Tantalum at the calcium position (TaCa) in CaMgSn6 (P4/mmm, no. 123) (1-in-4 replacement) was studied in r2SCAN meta-GGA, where its lattice parameter along the a axis equals 4.731 Å, its unit-cell edge length c equals 9.227 Å, its average nearest-neighbor distance at the 12-coordinate dopant site equals 3.162 Å and its per-atom volume change ΔV/V0 equals -1.071 %. Hafnium at the zirconium position (HfZr) (14-fold site) in Zr3AlN (Cmcm, no. 63) (1-in-18 replacement) was studied in r2SCAN meta-GGA, where its lattice parameter along the a axis equals 3.368 Å, its b equals 11.54 Å, its unit-cell edge length c equals 8.974 Å, its average nearest-neighbor distance at the 2-coordinate dopant site equals 2.277 Å and its per-atom volume change ΔV/V0 equals -0.279 %. Cadmium at the indium position (CdIn) in Ba2InReO6 (Fm-3m, no. 225) (1-in-4 replacement) was studied in DFT (PBEsol), where its lattice parameter along the a axis equals 8.225 Å, its average nearest-neighbor distance at the 6-coordinate dopant site equals 2.214 Å and its per-atom volume change ΔV/V0 equals 0.775 %. ordered BaS0.25Se0.75 (Pmmm, no. 47) was studied in r2SCAN meta-GGA, where its lattice parameter along the a axis equals 4.658 Å, its b equals 6.596 Å and its unit-cell edge length c equals 9.325 Å. Within r2SCAN meta-GGA, Ba2RhNi (R3m, no. 160) is found to have a lattice parameter along the a axis of 4.289 Å, a unit-cell edge length c of 25.68 Å, a D_calc of 5.312 g/cm3, a nearest-neighbor distance averaged over all atoms of 2.842 Å and a shortest nearest-neighbor distance of 2.477 Å. Within HSE06 hybrid DFT, platinum at the silicon position (PtSi) in thortveitite-type YPS (1-in-6 replacement) is found to have a lattice parameter along the a axis of 6.759 Å, a b of 8.987 Å, a unit-cell edge length c of 4.926 Å, an average nearest-neighbor distance at the 4-coordinate dopant site of 1.925 Å and a per-atom volume change ΔV/V0 of 2.579 %. Within r2SCAN+D3(BJ), InSiTe3 (P-31m) is found to have a lattice parameter along the a axis of 7.074 Å and a unit-cell edge length c of 7.215 Å. Cadmium at the palladium position (CdPd) (site 3 of 3) in FePd3 (C2/m, no. 12) (1-in-24 replacement) was studied in r2SCAN meta-GGA, where its lattice parameter along the a axis equals 5.525 Å, its b equals 5.526 Å, its unit-cell edge length c equals 8.094 Å, its average nearest-neighbor distance at the 12-coordinate dopant site equals 2.774 Å and its per-atom volume change ΔV/V0 equals 0.899 %. ordered Hg0.5Zn0.5S0.25Te0.75 (Cm, no. 8) was studied in HSE06 hybrid DFT, where its lattice parameter along the a axis equals 16.21 Å, its b equals 4.382 Å, its unit-cell edge length c equals 7.554 Å, its D_calc equals 6.622 g/cm3, its nearest-neighbor distance averaged over all atoms equals 2.568 Å and its β (conventional cell) equals 117.7 deg. Lutetium at the manganese position (LuMn) in CrB-type manganese monoboride (Lu doping level: 12.5%) was studied in r2SCAN meta-GGA, where its lattice parameter along the a axis equals 3.072 Å, its b equals 7.933 Å, its unit-cell edge length c equals 2.987 Å, its average nearest-neighbor distance at the 7-coordinate dopant site equals 2.389 Å and its per-atom volume change ΔV/V0 equals 9.084 %. Within DFT (PBEsol), GdZnAsO (P4/nmm) is found to have a lattice parameter along the a axis of 3.934 Å and a unit-cell edge length c of 8.782 Å. Experiment gives it a = 3.976, c = 8.894 Å (powder). Within r2SCAN meta-GGA, Se substituting for Te in Hf6NiTe2 (P31m) (1 in 6) is found to have a lattice parameter along the a axis of 7.570 Å, a unit-cell edge length c of 3.648 Å, an average nearest-neighbor distance at the 9-coordinate dopant site of 2.890 Å and a per-atom volume change ΔV/V0 of -1.390 %. Within r2SCAN meta-GGA, P substituting for Ge (site 1 of 3) in Ti5Pt3Ni2Ge5 (C2) (1 in 10) is found to have a lattice parameter along the a axis of 12.97 Å, a b of 5.807 Å, a unit-cell edge length c of 9.164 Å, an average nearest-neighbor distance at the 10-coordinate dopant site of 2.721 Å and a per-atom volume change ΔV/V0 of -0.631 %. Within r2SCAN meta-GGA, BaMg2AuSi (I4mm) is found to have a lattice parameter along the a axis of 4.575 Å and a unit-cell edge length c of 11.71 Å. Ti4Co7Si6 (Im-3m, no. 229) was studied in r2SCAN meta-GGA, where its lattice parameter along the a axis equals 7.432 Å. Within r2SCAN meta-GGA, oxygen at the nitrogen position (ON) in Ga4NPAs2 (Pmm2, no. 25) (1-in-4 replacement) is found to have a lattice parameter along the a axis of 3.846 Å, a b of 7.582 Å, a unit-cell edge length c of 5.247 Å, an average nearest-neighbor distance at the 4-coordinate dopant site of 2.302 Å and a per-atom volume change ΔV/V0 of 1.466 %.